First-principles data

| Crystal | Space group | Case | Functional | Remark | Result | observed |
|---|---|---|---|---|---|---|
| In2AlP3 | P-3m1 | (0001) plane strained biaxially by -3%, remaining dimensions unchanged | DFT (PBEsol) | - | basal-plane resistivity due to electron-phonon scattering at 300 K 30.99 uOhm cm; c-axis electron-phonon resistivity at 300 K 31.97 uOhm cm; electron-phonon coupling strength λ 0.802; mean free path le of conduction electrons at 300 K 4.063 nm | - |
| Ga5P2Sb3 | R3m | - | DFT (PBEsol) | - | calculated bandgap energy 0.00 eV | GaP0.40Sb0.60 (alloy, zinc blende, F-43m): band gap = 1.04 eV (film, 300 K, spectroscopic ellipsometry) |
| GaAl2BAs4 | R3m | - | PET-OMat-S (machine-learned potential) | - | formation energy per atom -0.17 eV per atom | - |
| Ag8SeF6 | R-3 | - | DFT (PBEsol) | - | D(E) averaged from about 0.4 eV below to about 0.4 eV above EF 0.217 states/eV per atom; G_VRH 10.71 GPa; E_VRH 29.52 GPa; elastic constant C11 43.50 GPa; elastic constant C12 29.65 GPa; elastic constant C13 50.05 GPa | - |
| Cd2MnS3 | P6_3mc | constrained to the Cd2ZnS3 lattice | HSE06 hybrid DFT | - | magnetization M 0.83 μB per atom | - |
| Ba2Ca2As2O | I4/mmm | - | SOGGA | - | min. optical phonon freq. at Γ (imag. as negative) 66.96 cm⁻¹ | - |
| Hf2TiAlC4 | Pmmm | - | DFT (PBEsol) | without LO-TO splitting | highest-frequency Γ mode without LO–TO splitting 716 cm⁻¹ | - |
| SrZrO2S | P4mm | - | DFT (PBEsol) | - | hole effective mass (harmonic mean over directions) 0.997 m₀; G_VRH 40.06 GPa; E_VRH 105.1 GPa; elastic constant C11 198.0 GPa; elastic constant C12 67.00 GPa | - |